Simulation summary

Experiment gives NiP4O11 (P21/c) a volume of 12.85 Å³/atom (299 K, diffraction). We ran r²SCAN+U+rVV10 on monoclinic nickel ultraphosphate (NiP4O11) (P21/c) and found that its mean atomic volume is 12.6 Å^3/atom.